DFT results

Task: estimate the HSE06+D3(BJ) result for Sn₃STe₄Se [P1].
Answer: calculated VBM–CBM gap 0.00 eV

Q: What does LDA give for D03 LaMg₃?
A: The calculated VBM–CBM gap is 0.00 eV.
In the lab, it shows a band gap of 0 eV (a metal, no gap).

Q: What does HSE06+D3(BJ) give for trigonal Se (+3% uniaxial strain along [0001])?
A: The calculated VBM–CBM gap is 1.13 eV.
When unstrained Se (P3121) is measured, the band gap is 1.85 eV.

Q: What does HSE give for TaKO₃ [R3̄]?
A: The calculated VBM–CBM gap is 5.64 eV.
In experiments on TaKO3 (Pm-3m), the band gap is 3.5 eV (powder, diffuse reflectance).

Q: What does TASK give for monoclinic As2Se3 [P21/c] (+1.5% biaxial strain in the (010) plane)?
A: The calculated VBM–CBM gap is 2.08 eV.
Measurements on unstrained As2Se3 (P21/c) find a band gap of 2.1 eV (crystalline).

Q: What does HISS give for IrAgCu2 [P4/mmm]?
A: The calculated VBM–CBM gap is 0.00 eV.

Task: estimate the GGA-PBEsol result for ZnNiGe [P4/nmm].
Answer: calculated VBM–CBM gap 0.00 eV

Q: What does HSE give for BaCaF2 [R-3m] (+1.6% uniaxial strain along [11-20], other dimensions held)?
A: The calculated VBM–CBM gap is 0.00 eV.

Task: estimate the sX-LDA result for ScInN2 [P-4m2] (+0.75% uniaxial strain along [001]).
Answer: calculated VBM–CBM gap 1.85 eV

Q: What does DD-RSH-CAM give for SnZrBa₂O₆ [Fm3̄m]?
A: The calculated VBM–CBM gap is 7.04 eV.
When BaZr0.5Sn0.5O3 (alloy, Pm-3m) is measured, the band gap is 4.2 eV (UV-vis diffuse reflectance at room temperature).

Q: What does HSE give for SnCoLiNaO₄ [P2/m]?
A: The calculated VBM–CBM gap is 2.90 eV.

Task: estimate the HSE result for PbZn₂YMg [I4̄m2].
Answer: calculated VBM–CBM gap 0.00 eV

Task: estimate the r2SCAN+D3(BJ)-ATM result for Y₃LaO₆ [R3].
Answer: calculated VBM–CBM gap 4.79 eV

Q: What does LDA give for In₃Ga₂N₅ [R3m] (remark: doubtful: the gap is so narrow that the bands may be crossed or inverted)?
A: The calculated VBM–CBM gap is 0.04 eV.

Q: What does GGA-PBEsol give for InTm₂ [P6₃/mmc] (at 3 GPa)?
A: The calculated VBM–CBM gap is 0.00 eV.

Q: What does HSE12s give for GaSb [R3̄m] (+2% uniaxial strain along [0001], other dimensions held)?
A: The calculated VBM–CBM gap is 0.38 eV.
When unstrained GaSb (F-43m) is measured, the band gap is 0.67 eV (direct).

Task: estimate the HSE12 result for Ti₆C [Cmmm].
Answer: calculated VBM–CBM gap 0.00 eV

Q: What does r²SCAN give for BaNiSn2Ge [I4mm] (on the lattice of SrNiSn2Ge)?
A: The calculated VBM–CBM gap is 0.00 eV.

Task: estimate the rMS-RPBEl result for PbBaTe₂ [R3̄m].
Answer: calculated VBM–CBM gap 1.82 eV

Q: What does r2SCAN0 give for 8H-SiC (-1.5% uniaxial strain along [1-100])?
A: The calculated VBM–CBM gap is 3.41 eV.
In the lab, unstrained SiC (8H, P63mc) shows a band gap of 2.86 eV (indirect, exciton gap).

Task: estimate the HSE result for GaCoFeTi [F4̄3m].
Answer: calculated VBM–CBM gap 1.03 eV

Task: estimate the GGA-PBEsol result for Nb₃HfC₂N₂ [P3m1].
Answer: calculated VBM–CBM gap 0.00 eV

Task: estimate the HSE result for GaScCu₂Se₄ [I4̄2m].
Answer: calculated VBM–CBM gap 1.89 eV

Task: estimate the r²SCAN result for Ru₄Ca₂Sr₂SiGe₃ [I4mm].
Answer: calculated VBM–CBM gap 0.00 eV

Q: What does LDA give for Sr₂SbBr [P4/mmm]?
A: The calculated VBM–CBM gap is 0.00 eV.

Q: What does HSE give for CdBe₄Te₅ [I4̄m2]?
A: The calculated VBM–CBM gap is 2.48 eV.

Q: What does GGA-PBEsol give for AuPdRhZr [Pmmm] (+1.6% uniaxial strain along [010])?
A: The calculated VBM–CBM gap is 0.00 eV.

Q: What does PBEsol+U give for LaAlTe2 [P1]?
A: The calculated VBM–CBM gap is 0.30 eV.

Q: What does HSE give for HgCd5S4Te2 [R3]?
A: The calculated VBM–CBM gap is 1.06 eV.

Q: What does HSE give for Mg₆S₃OSe₂ [P1]?
A: The calculated VBM–CBM gap is 3.19 eV.

Task: estimate the r²SCAN result for NiPtCo₂Cu₂ [P4/mmm] (-0.5% biaxial strain in the (001) plane).
Answer: calculated VBM–CBM gap 0.00 eV

Q: What does M06-SX give for monoclinic NiP₂ [C2/c] (+3% biaxial strain in the (010) plane, other dimensions held) (remark: doubtful: the k-points may have missed a band edge, or a crossing of bands)?
A: The calculated VBM–CBM gap is 1.43 eV.
As measured, unstrained NiP2 (C2/c) has a band gap of 0.73 eV (optical absorption edge at room temperature).